Compound & Symmetry & Case & Theory & Atomic volume [Å3/atom] & measured \\
\hline
IrRhGa4 & P4/mmm & - & PET-OMAD-S (machine-learned potential) & 16.8 & - \\
ordered Sn$_{0.5}$Ge$_{0.5}$O$_2$ & #65 & -1.2% equibiaxial strain in (100) & PBEsol & 10.6 & - \\
AgAl$_4$IrNi$_2$ & #166 & - & HISS+SOC & 13.2 & - \\
Cs4CdSc2Cl12 & R-3m & - & PBEsol & 28.9 & - \\
AgHfZn$_6$ & #123 & - & PET-MAD-S 1.6 (machine-learned potential) & 15.4 & - \\
15R-SZn & - & - & HSE06 & 20.0 & volume = 19.85 Å³/atom (15-layer polytype, diffraction) \\
BaCaSn$_{2}$O$_{6}$ & No. 123 & - & r²SCAN & 13.6 & - \\
Al$_4$IrNi$_2$Ru & #25 & +2.25% equibiaxial strain in (001) & PBEsol & 12.9 & - \\
NbO$_2$ & #141 & +3% equibiaxial strain in (001) & PBEsol & 12.2 & unstrained NbO2 (I41/a): volume = 11.71 Å³/atom (diffraction) \\
Ge$_3$In$_4$PbTe$_4$ & #6 & - & rVV10 & 34.5 & - \\
Bi$_2$KTlZn$_2$ & #164 & - & r2SCAN-L & 32.6 & - \\
BeCdMgS$_4$Sn & #82 & - & r²SCAN & 22.7 & - \\
HLaS & #187 & under 3 GPa pressure & PBEsol & 17.0 & - \\
perovskite BiO$_3$Sr & - & - & PBEsol & 15.4 & volume = 15.38 Å³/atom (diffraction) \\
Co$_7$Sn & #225 & - & PET-OMat-S (machine-learned potential) & 12.0 & - \\
CuHfRu$_2$ & #123 & under 12 GPa pressure & rSCAN & 13.8 & - \\
Al$_6$As$_6$GaN & #8 & - & GFN1-xTB (tight binding) & 20.1 & - \\
Sr4Ca2SnGeTe8 & C2/m & - & PET-OMat-S (machine-learned potential) & 34.9 & - \\
HfMgSb$_2$Ti$_2$ & #107 & - & r²SCAN & 21.0 & - \\
TaTiW$_2$ & #225 & - & r²SCAN & 16.4 & - \\
CoIr$_4$Ru$_3$ & #38 & [100] axis strained uniaxially by +1.5% & PBEsol & 13.4 & - \\
BaSi2 & P4332 & -1.2% biaxial strain in the (001) plane & PBEsol & 24.5 & unstrained BaSi2 (P-3m1): volume = 25.20 Å³/atom (diffraction) \\
CaSe$_3$Zr & #62 & - & r²SCAN & 25.1 & - \\
AsCoCu & #216 & - & optPBE-vdW & 14.5 & - \\